First-principles data

Crystal; Space group; Functional; Volume [Å³/atom]; experimental value
RbVO3 (rubidium vanadium oxide); Pbcm; r2SCAN+rVV10; 16.6; volume 17.18 Å³/atom (diffraction)